Compound  Space group  Case  lab value  Functional  Remark  Result
(001) GeSi₂ surface  C2/c  H-terminated 6.5 Å slab  -  DFT (PBE)  -  CBM depth below vacuum 3.58 eV
PtPdNi₂Ge₄  Pm  -  -  PET-OMat-S (machine-learned potential)  -  bulk modulus B 131 GPa
GeSi₂O₆  C2  -  -  mBJ  -  computed largest energy gap near the Fermi level 7.237 eV; computed highest occupied to lowest unoccupied eigenvalue gap 7.237 eV
HfSeS  P3m1  point defect Ga(Hf) (site 1 of 2), 1/8 substitution  -  PBE+D3(BJ)  -  substitution energy 3.96 eV
Ga₂O₃ (gallium oxide)  -  (100)-oriented slab, film thickness ~12 Å  -  DFT-LDA  -  CBM depth below vacuum 5.21 eV
hexagonal Ag2O  P-3m1  (10-10) surface, 11.1 Å film  -  DFT (PBE)  -  D(EF) 0.390 states/eV per atom
HfZrSe₄  -  isolated sheet  -  HSE06 hybrid DFT  -  CBM depth below vacuum 4.91 eV
Ta₄As₃P  C2  -  -  HSE06+D3(BJ)-ATM  -  computed band gap 0.00 eV
In₂GaSbAs₂  P3m1  point defect Al(Ga), 1/4 substitution  -  PET-MAD-S 1.6 (machine-learned potential)  -  substitution energy -0.09 eV
YScSi₂O₇  C2  -  -  MACE-MPA-0 (machine-learned potential)  -  G_VRH 63.60 GPa; Hill Young's modulus EH 165.9 GPa; energy relative to the composition-weighted average of Sc₂Si₂O₇ and Y₂Si₂O₇ in their C2/m forms -0.011 meV per atom; Poisson's ratio from the Hill-averaged bulk and shear moduli 0.304; polycrystalline longitudinal sound velocity 7.880 km/s; polycrystalline transverse sound velocity 4.181 km/s
MoSTe  P3m1  -  -  DFT-LDA  -  electronic DOS in a window of about ±0.4 eV centered on the Fermi energy 0.127 states/eV per atom
Cs₃La₃Si₂I₄  Cc  -  -  DFT (PBE)  -  computed largest energy gap near the Fermi level 0.640 eV; computed highest occupied to lowest unoccupied eigenvalue gap 0.640 eV
Mo4Se7S  -  neutral Mo vacancy (next to 6 Se) in a sheet, 36-atom cell  -  HSE06 hybrid DFT  doubtful  CBM depth below vacuum 4.79 eV
Sn₅GeSi₆P₁₂  -  isolated sheet  -  PET-MAD-S 1.6+D3(BJ) (machine-learned potential)  -  ΔE_mix vs. isostructural 2D GeSiP₂ and 2D SnSiP₂ 1.575 meV per atom
Sc₄AlN₅  R-3m  point defect Liᵢ[0], 40 atoms per supercell, pure elements as reference  -  r2SCAN meta-GGA  doubtful: it includes the strain energy of another functional's geometry  ΔEf 2.08 eV
SrMg₂As₂  P-3m1  point defect Li(Mg), (0001) biaxial strain ε∥ = -3% (ordered-cell indexing), 1 of 12 sublattice sites  -  DFT (PBEsol)  doubtful: it includes the strain energy of another functional's geometry  substitution energy 0.74 eV
corundum-type indium oxide  R-3c  point defect Zr(In), 1/12 substitution  -  AM05  doubtful: it includes the strain energy of another functional's geometry  substitution energy -4.20 eV
HfZr₃O₈  I-42m  point defect Y(Zr) (site 2 of 2), x_Y = 8.33%  -  r2SCAN meta-GGA  -  total spin magnetic moment of the cell 0.998 μB; highest spin magnetic moment among all atomic sites 0.056 μB
Ga4SeS3  P3m1  neutral Ga-on-Se antisite, 32-atom cell  -  PBE+D3(BJ)  doubtful: the moment doesn't fit the electron count, so bands are partly filled on this k-mesh  total spin magnetic moment of the cell 0.555 μB; highest spin magnetic moment among all atomic sites 0.040 μB
ZrTiSi₂O₈  Pm  point defect N(O) (site 5 of 6), x_N = 6.25%  -  PBE0  -  computed highest occupied to lowest unoccupied eigenvalue gap 3.820 eV; total spin magnetic moment of the cell 1 μB; highest spin magnetic moment among all atomic sites 0.552 μB
MgZn₂O₃  -  (010)-oriented slab, approximately 15 Å thick, {110} in cubic notation, with cadmium replacing the outermost zinc  -  r2SCAN meta-GGA  -  valence band maximum below the vacuum level 5.46 eV
TaMoCo2  Pmmm  (110) surface, 4.3 Å film  -  SevenNet-0 (machine-learned potential)  -  surface energy 1.79 J m⁻²
Zn2AsI  P3m1  (11-20) surface, 4.2 Å film  -  DFT (PBEsol)  -  average nearest-neighbor distance ⟨dNN⟩ 2.415 Å; extent of the slab's atomic coordinates along the surface normal 2.960 Å; minimum nearest-neighbour distance 2.338 Å
GeBiSbTe₄  R3m  isolated sheet, number of layers: 1  -  rev-vdW-DF2  doubtful  valence band maximum below the vacuum level 4.84 eV
CaZn₂Sb₂  P-3m1  -  volume 25.50 Å³/atom (diffraction)  DFT-LDA  -  average volume per atom 23.9 A^3/atom
CdSn₅O₆  Pmm2  -  -  DFT (PBE)  doubtful  electronic DOS in a window of about ±0.4 eV centered on the Fermi energy 0.104 states/eV per atom
Si₄Ge₃C  P3m1  -  -  PET-MAD-S 1.6 (machine-learned potential)  -  ΔEf 0.28 eV atom⁻¹
Ta₂PdS₆  C2/m  isolated sheet, number of layers: 2  -  PBE+D3(BJ)  -  cleaving energy 0.55 J m⁻²
(11-20) InAl₄P₃As₂ surface  R3m  6.0 Å slab  -  PET-OMat-S (machine-learned potential)  -  surface energy 0.75 J m⁻²
Hg₃B₂O₆  R-3c  isolated sheet, number of layers: 2  -  DFT-LDA  -  valence band maximum below the vacuum level 6.80 eV
rutile titanium dioxide  P4₂/mnm  substitutional vanadium impurity at the titanium site, 1/8 substitution  -  DFT (PBEsol)  doubtful  substitution energy 2.47 eV
As₂Te₃ (arsenic telluride)  C2/m  isolated sheet, number of layers: 2  -  PBE+D3(BJ)  -  valence band maximum below the vacuum level 4.73 eV